MACE-MPA-0 (machine-learned potential) predicts that AgGaSeTe in Cc (at p = 1.5 GPa) has a volume of 27.7 Å³/atom. GFN1-xTB (tight binding) predicts that PbSi3CGe3 in Pmm2 (remark: without LO-TO splitting) has a highest zone-center phonon frequency of 731 cm-1. HISS predicts that VNiSi in Imma has a computed band gap of 0.00 eV. r2SCAN gives MgHgZnSe3 in Cm a density of 5.608 g/cm³, a mean distance to the nearest neighbour of 2.509 Å, a lattice constant a of 13.88 Å, a lattice constant b of 4.182 Å, a lattice constant c of 5.944 Å and a β of the conventional cell of 115.2 °. r2SCAN predicts that Rb6OTe2 in Fm-3m has a density of 3.816 g/cm³, a mean distance to the nearest neighbour of 2.920 Å, a lattice constant a of 11.09 Å and a mean distance from the Rb site to its first shell of neighbours of 2.632 Å. Experiment gives Mg3NSb (Pm-3m) a smallest direct gap of 1.3 eV (film, 295 K, optical absorption onset). DD-r2SCANH predicts that Mg3NSb in Pm-3m (at p = 10 GPa) has a computed band gap of 1.61 eV. MACE-MPA-0 (machine-learned potential) predicts that AgSeO4 in P-1 has a lowest optical phonon at the zone centre (negative if imaginary) of 58.14 cm⁻¹. LAK predicts that Ta2NbAsP2 in Amm2 (uniaxially strained by -1% along [001]) has a density of states within about 0.2 eV of the Fermi level of 0.150 states/eV per atom. r2SCAN predicts that Sc5Co4Ni in P4/mmm (+1.6% uniaxial strain along [100]) (remark: doubtful: two programs disagree under PBEsol) has a lattice constant c of 15.57 Å. EAM (force field) gives ZrAuAl in F-43m (biaxial ε_∥ = +1%, (001) plane) a volume of 22.7 Å³/atom. r2SCAN predicts that CoIn4 in I4/mmm has a formation energy of 0.08 eV/atom. r2SCAN+D3(BJ) gives HP1-SiS2 in P2_1/c a lowest optical phonon at the zone centre (negative if imaginary) of 83.49 cm⁻¹. PBEsol predicts that V2PdCu in P4/mmm has a density of states within about 0.2 eV of the Fermi level of 1.037 states/eV per atom, a mean Fermi velocity of 3.278 10⁵ m/s, a shear modulus (Hill average) of 88.33 GPa, a Young's modulus (Hill average) of 231.7 GPa, an elastic constant C11 of 356.8 GPa and an elastic constant C12 of 107.5 GPa. MACE-MPA-0 (machine-learned potential) predicts that Ti2Pt2Pd2InAl in P-4m2 (remark: doubtful: it relaxed to a cell whose proportions differ from the given one's by over 8%) has a bulk modulus of 150 GPa. PBEsol gives PbZn3S2Se2 in Pm a formation energy of -0.58 eV/atom. HSE06 predicts that FeGa in Pm-3m (remark: doubtful: the run may have ended in a false, metastable or unconverged electronic or spin state) has a net magnetic moment of 1.43 μB/atom.